Calculated properties

At the PBEsol level, orthorhombic SnAgAu2 (Amm2) shows an electronic density of states near the Fermi level (within about 0.2 eV) of 0.285 states/eV per atom.

According to r²SCAN+D3(BJ), orthorhombic Al4Tb (Imma) has an electronic density of states near the Fermi level (within about 0.2 eV) of 0.556 states/eV per atom, a DOS spin polarization near EF of -50.99 % and a highest spin moment of any atom of 6.056 Bohr magnetons.

According to PBEsol, cubic Ba (Fm-3m) has an electronic density of states near the Fermi level (within about 0.2 eV) of 1.636 states/eV per atom, an average vF of 3.182 10⁵ m/s, a modulus of rigidity (Hill average) of 4.74 GPa, a Hill Young's modulus EH of 12.03 GPa, a single-crystal elastic constant C11 of 10.26 GPa and a single-crystal elastic constant C12 of 7.82 GPa. Measurements on Ba (Im-3m) find a shear modulus of 4.8 GPa. Measurements on Ba (bcc, Im-3m) find a Young's modulus of 12.8 GPa.

According to LDA, rhombohedral RuNi3 (R-3m) has an electronic density of states near the Fermi level (within about 0.2 eV) of 1.759 states/eV per atom, an average vF of 2.303 10⁵ m/s, a DOS spin polarization near EF of -31.76 % and a highest spin moment of any atom of 0.467 Bohr magnetons.

At the PBE level, Hf3PtSi4 (Pm) shows an electronic density of states near the Fermi level (within about 0.2 eV) of 0.343 states/eV per atom.

At the r2SCAN level, β-Mo2N (+2.4% (001) biaxial strain) shows an electronic density of states near the Fermi level (within about 0.2 eV) of 0.639 states/eV per atom, an E_strain of 20.11 meV/atom and a ⟨σ∥⟩ (tension positive) of 10.99 GPa.

At the r2SCAN level, rhombohedral AlNi (R-3m) shows an electronic density of states near the Fermi level (within about 0.2 eV) of 0.379 states/eV per atom, an average vF of 6.633 10⁵ m/s and an energy per atom referenced to the P213 structure of 239.8 meV/atom.

According to AM05, rhombohedral HfTi4CN4 (R3m) (-2.25% (0001) biaxial strain) has an electronic density of states near the Fermi level (within about 0.2 eV) of 0.336 states/eV per atom.

At the PBEsol level, MnNbAs2 (P-3m1) (on the lattice of MnNbSb2) shows an electronic density of states near the Fermi level (within about 0.2 eV) of 0.431 states/eV per atom, an average vF of 3.204 10⁵ m/s, a DOS spin polarization near EF of -7.42 % and a highest spin moment of any atom of 4.037 Bohr magnetons.

At the PBEsol level, HfTaW4 (F-43m) (on the lattice of HfZrW4) shows an electronic density of states near the Fermi level (within about 0.2 eV) of 0.472 states/eV per atom.

According to PBEsol, tetragonal CuAg2Mo2 (I4mm) (applied [100]–[001] shear of +6.75%) has an electronic density of states near the Fermi level (within about 0.2 eV) of 0.719 states/eV per atom, an E_strain of 21.21 meV/atom and a shearing stress of 6.736 GPa.

According to MS2, CoCuAl2 (P4/mmm) has an electronic density of states near the Fermi level (within about 0.2 eV) of 0.317 states/eV per atom, an average vF of 6.669 10⁵ m/s, a DOS spin polarization near EF of -10.35 % and a highest spin moment of any atom of 0.763 Bohr magnetons.

According to LDA, monoclinic Al3Cu (C2/m) (uniaxially strained by -1.2% along [100]) has an electronic density of states near the Fermi level (within about 0.2 eV) of 0.338 states/eV per atom.

At the PBE level, rhombohedral PtNi (R-3m) (-1% (0001) biaxial strain) shows an electronic density of states near the Fermi level (within about 0.2 eV) of 1.458 states/eV per atom, an average vF of 3.324 10⁵ m/s, a DOS spin polarization near EF of -66.77 %, a highest spin moment of any atom of 0.773 Bohr magnetons and a ⟨σ∥⟩ (tension positive) of -4.496 GPa. Measurements on unstrained Ni0.5Pt0.5 (alloy, Fm-3m) find an ordered moment of 0.28 μB (for Ni, magnetic diffuse neutron scattering).

According to LDA, monoclinic ZnNa6Sb2 (C2/m) has an electronic density of states near the Fermi level (within about 0.2 eV) of 0.245 states/eV per atom.

According to PBEsol, Ta2Nb2Si3Ge (Pm) (-0.75% biaxial strain in the (001) plane) has an electronic density of states near the Fermi level (within about 0.2 eV) of 0.381 states/eV per atom, an E_strain of 1.143 meV/atom and a ⟨σ∥⟩ (tension positive) of -1.349 GPa.

At the PBE level, tetragonal ordered Hf0.2Zr0.8N (I4/m) (uniaxially strained by -1.5% along [001]) shows an electronic density of states near the Fermi level (within about 0.2 eV) of 0.311 states/eV per atom.

According to r2SCAN, TiZrN2 (P4/mmm) (at 4 GPa) has an electronic density of states near the Fermi level (within about 0.2 eV) of 0.405 states/eV per atom and an average vF of 7.518 10⁵ m/s.

According to r2SCAN, Pt4AgCuIn2 (P4/mmm) (-4.5% uniaxial strain along [110]) has an electronic density of states near the Fermi level (within about 0.2 eV) of 0.246 states/eV per atom.

At the MS2 level, rock-salt SiC shows an electronic density of states near the Fermi level (within about 0.2 eV) of 0.110 states/eV per atom.

At the LDA level, tetragonal MoH (P4_2/mmc) shows an electronic density of states near the Fermi level (within about 0.2 eV) of 0.533 states/eV per atom and an average vF of 5.161 10⁵ m/s.

At the BLYP level, orthorhombic Sn8AuSb (C222) (+1.5% (010) biaxial strain) (remark: doubtful: it relaxed to a cell whose proportions differ from the given one's by over 8%) shows an electronic density of states near the Fermi level (within about 0.2 eV) of 0.603 states/eV per atom, an E_strain of 1.589 meV/atom and a ⟨σ∥⟩ (tension positive) of 0.503 GPa.

According to PBE+D3(BJ), VHfSSe3 (P3m1) (-2% uniaxial strain along [11-20]) has an electronic density of states near the Fermi level (within about 0.2 eV) of 0.320 states/eV per atom, a DOS spin polarization near EF of 50.39 %, a highest spin moment of any atom of 1.126 Bohr magnetons, an E_strain of 3.026 meV/atom and a uniaxial tensile stress (negative in compression) of -2.192 GPa.

According to GFN1-xTB (tight binding), 2H-NbS2 (P6_3/mmc) (under 4 GPa pressure) has an electronic density of states near the Fermi level (within about 0.2 eV) of 1.352 states/eV per atom.

At the r²SCAN+SOC level, Pb2GeSn (P3m1) (at 3 GPa) shows an electronic density of states near the Fermi level (within about 0.2 eV) of 0.288 states/eV per atom.

According to rSCAN, B2 AlRh (Pm-3m) (under 10 GPa pressure) has an electronic density of states near the Fermi level (within about 0.2 eV) of 0.231 states/eV per atom and an average vF of 6.394 10⁵ m/s.

At the r2SCAN level, monoclinic Ni2PdPtSi4 (Pm) shows an electronic density of states near the Fermi level (within about 0.2 eV) of 0.226 states/eV per atom.

At the PBEsol level, rhombohedral FeCo (R-3m) (remark: doubtful) shows an electronic density of states near the Fermi level (within about 0.2 eV) of 1.148 states/eV per atom and a DOS spin polarization near EF of -47.66 %.

At the r²SCAN+rVV10 level, orthorhombic WTi (Cmmm) shows an electronic density of states near the Fermi level (within about 0.2 eV) of 1.276 states/eV per atom and an average vF of 4.272 10⁵ m/s.

According to PBEsol, CaF2-type CoSi2 (-3% strain along [111], no Poisson relaxation) has an electronic density of states near the Fermi level (within about 0.2 eV) of 0.328 states/eV per atom, an average vF of 7.596 10⁵ m/s and a uniaxial tensile stress (negative in compression) of -10.85 GPa.

At the r2SCAN level, monoclinic ordered Si0.5Ge0.125Sn0.375 (Cm) (+2.4% (001) biaxial strain) shows an electronic density of states near the Fermi level (within about 0.2 eV) of 0.019 states/eV per atom, an E_strain of 10.38 meV/atom and a ⟨σ∥⟩ (tension positive) of 2.609 GPa.

According to r2SCAN, orthorhombic GaLi2 (Cmcm) has an electronic density of states near the Fermi level (within about 0.2 eV) of 0.213 states/eV per atom.